First-principles data

Crystal, Symmetry, System, Method, Remark, Result, experimental value
K2CuAgHf2S6, "Amm2, no. 38", -, PET-OMat-S (machine-learned potential), -, Debye characteristic temperature from elastic data 245.8 K, -
Sr2Ag2In, -, "thin (101)-oriented layer, roughly 9 angstroms thick, using the ordered phase's crystallographic axes, outermost strontium atoms replaced by calcium", rev-vdW-DF2, -, electron work function 3.06 eV, -
CsAcSSe, "R3m, no. 160", "(11-20) face, 4.5 Å slab", TASK, -, calculated VBM–CBM gap 4.19 eV, -
PdCu, R-3m, "(10-10) surface, 9.3 Å film", PBEsol, -, electron work function 4.95 eV, -
MgZn2WN4, "I-42m, no. 121", "(100) face, 9.4 Å slab", PBEsol, -, electron affinity (EA) 5.39 eV, -
TiMo7, "P2/m, no. 10", "neutral molybdenum vacancy (V(Mo)) (site 1 of 4), periodic cell with 32 atoms", HSE06, -, mean density of states in a window of roughly ±0.4 eV centred on EF 0.547 states/eV per atom, -
TiSi, "Cmmm, no. 65", "(100) face, 5.4 Å slab", r²SCAN, -, surface energy 1.65 J/m², -
Hf2Se3, "C2/c, no. 15", "(010) face, 11.1 Å slab", r²SCAN, -, average nearest-neighbor distance 2.573 Å; z_max − z_min of the slab's atomic positions 9.765 Å; closest atom–atom distance 2.475 Å, -
TaPt8, "I4/mmm, no. 139", "(110) face, 11.8 Å slab", PET-MAD-S 1.6 (machine-learned potential), -, surface energy 1.86 J/m², -
Pb2ZrNbO6, "R3m, no. 160", "gallium atom occupying a lead lattice site (Ga(Pb)) (site 1 of 2), 1 of 8 replaced", r2SCAN+SOC, -, mean density of states in a window of roughly ±0.4 eV centred on EF 0.398 states/eV per atom, -
SrRu2GeAs, I4mm, "(100) surface, 8.5 Å film", r²SCAN, -, electron work function 3.93 eV, -
RhSnTe, P21/c, "(110) surface, 8.8 Å film", r²SCAN, -, IP 4.86 eV, -
Ba2ScPd4Sn3, "P-4m2, no. 115", "neutral tin vacancy (V(Sn)) (4-fold site), periodic cell with 30 atoms", optB88-vdW, -, mean density of states in a window of roughly ±0.4 eV centred on EF 0.669 states/eV per atom, -
Hf4ZrS8Te2, "C2/m, no. 12", -, r²SCAN, doubtful: it includes the strain energy of another functional's geometry, formation energy -1.64 eV atom⁻¹, -
Ga2AlN3, "P31m, no. 157", -, r²SCAN, -, calculated widest gap in the density of states around EF 3.097 eV; calculated ε(lowest unoccupied) − ε(highest occupied) 3.097 eV, "Ga2AlN3 (alloy, P63mc): band gap = 4.09 eV (film, photoluminescence peak)"
low-temperature monoclinic BiPO4, -, "silicon atom occupying a phosphorus lattice site (Si(P)), 1 of 4 replaced", HSE06, -, substitutional energy 1.82 eV, -
Ba2PbF6, "Immm, no. 71", "(001) face, 6.4 Å slab", PBEsol+D3(BJ), doubtful: it includes the strain energy of another functional's geometry, surface energy 0.65 J/m², -
BaPt2Al2, "P4/nmm, no. 129", "(100) face, 8.9 Å slab", HSE06, doubtful, mean density of states in a window of roughly ±0.2 eV centred on EF 0.366 states/eV per atom, -
HfNb3CN2, Imm2, "(100) surface, 11.0 Å film", N12, -, mean density of states in a window of roughly ±0.2 eV centred on EF 0.530 states/eV per atom, -
TaW3Mo8, "Immm, no. 71", "(001) face, 9.4 Å slab", WC, -, electron work function 3.61 eV, -
Mg4Pd3In, "P4/mmm, no. 123", "neutral indium on the palladium site (In(Pd)) (site 1 of 3), periodic cell with 32 atoms", r²SCAN, -, mean density of states in a window of roughly ±0.4 eV centred on EF 0.305 states/eV per atom, -
LaBiO3, R-3, "(0001) surface, 9.9 Å film", HSE03, -, calculated VBM–CBM gap 1.80 eV, -
CuInSn, "P4/nmm, no. 129", "(100) face, 9.0 Å slab", PBEsol, doubtful, mean density of states in a window of roughly ±0.2 eV centred on EF 0.341 states/eV per atom, -
U2N2Te, "P-3m1, no. 164", "neutral uranium vacancy (V(U)), periodic cell with 30 atoms", PBEsol, -, "avg. 1NN radial relaxation around the defect (+ outward, − inward) 0.291 Å; largest displacement of a host atom 0.319 Å", -